Computed values

At the SevenNet-0 (machine-learned potential) level, monoclinic Al$_{2}$ScYN$_{4}$ (P2/m) shows an average volume per atom of 11 Å³/atom. At the SevenNet-0 (machine-learned potential) level, orthorhombic TiSiO$_{4}$ (Cmmm) (+0.8% (001) biaxial strain) shows an average volume per atom of 9 Å³/atom. According to PET-OMAD-S (machine-learned potential), trigonal HgCdMgTe$_{3}$ (P3m1) has an average volume per atom of 34 Å³/atom. According to vdW-DF2, monoclinic Zn$_{5}$Mg$_{3}$O$_{8}$ (C2) has an average volume per atom of 14 Å³/atom. According to PBEsol, BaCdPF (P4/nmm) has an average volume per atom of 22 Å³/atom. In the lab, unstrained Ru (P63/mmc) shows a volume of 13.57 Å³/atom (diffraction). According to GFN1-xTB (tight binding), hexagonal close-packed Ru (-1% (0001) biaxial strain) has an average volume per atom of 14 Å³/atom. At the Stillinger-Weber (force field) level, trigonal Zn$_{2}$Cd$_{2}$S$_{3}$Se (P3m1) shows an average volume per atom of 23 Å³/atom. Experimentally, ZrN (Fm-3m) has a volume of 11.99 Å³/atom (diffraction). According to AM05, rock-salt ZrN (Fm$\bar{3}$m) has an average volume per atom of 12 Å³/atom. At the PBE+D3(BJ) level, monoclinic GaIn$_{3}$Te$_{2}$Se$_{2}$ (Cm) shows an average volume per atom of 31 Å³/atom. At the SevenNet-l3i5 (machine-learned potential) level, monoclinic AlSc$_{4}$YN$_{6}$ (C2) shows an average volume per atom of 12 Å³/atom. When unstrained Ti2O3 (R-3c) is measured, the volume is 10.53 Å³/atom (diffraction). At the PET-OMat-S (machine-learned potential) level, corundum-type Ti2O3 (R-3c) (+1% uniaxial strain along [11-20]) shows an average volume per atom of 11 Å³/atom. According to PBE, Co4AlSiO8 (F-43m) (+1.2% uniaxial strain along [111]) has an average volume per atom of 10 Å³/atom. According to PBE, ZrTaC (P3m1) has an average volume per atom of 15 Å³/atom. When Sn (Fd-3m) is measured, the volume is 34.19 Å³/atom (diffraction). At the PBEsol level, diamond cubic Sn shows an average volume per atom of 35 Å³/atom. Measurements on MnTe (P63/mmc) at ambient pressure find a volume of 24.89 Å³/atom (diffraction). According to MACE-MPA-0 (machine-learned potential), hexagonal MnTe (P6$_{3}$/mmc) (at a pressure of 2 GPa) has an average volume per atom of 22 Å³/atom. Measurements on MgLa (Pm-3m) find a volume of 31.17 Å³/atom (diffraction). At the LDA level, B2 MgLa (Pm$\bar{3}$m) shows an average volume per atom of 29 Å³/atom. At the vdW-DF level, orthorhombic NiSBr (Pmmn) shows an average volume per atom of 22 Å³/atom. According to PBE, monoclinic SnIn$_{3}$Ag$_{3}$Sb (Pm) (-1.2% (010) biaxial strain) has an average volume per atom of 25 Å³/atom. According to PBEsol, monoclinic Zr$_{3}$HfN$_{4}$ (C2/m) (-2.4% strain applied along the [100] axis) has an average volume per atom of 12 Å³/atom. According to AM05+U, CaPbTi2O6 (Pmm2) (remark: doubtful: it relaxed to a cell whose proportions differ from the given one's by over 8%) has an average volume per atom of 12 Å³/atom. According to PBEsol, cubic LaCeMg$_{2}$ (Fm$\bar{3}$m) (+0.5% (001) biaxial strain) has an average volume per atom of 29 Å³/atom. At the PBEsol level, orthorhombic Ti$_{3}$SrBa$_{2}$O$_{9}$ (Cmmm) (-0.8% strain applied along the [100] axis) shows an average volume per atom of 12 Å³/atom. At the PBE level, ordered In$_{0.5}$Ga$_{0.25}$Al$_{0.25}$N (P3m1, No. 156) (+0.5% biaxial strain in the (11-20) plane) shows an average volume per atom of 14 Å³/atom. According to Stillinger-Weber (force field), trigonal Cd$_{8}$SSe$_{4}$Te$_{3}$ (P3m1) (-1% (0001) biaxial strain) has an average volume per atom of 29 Å³/atom.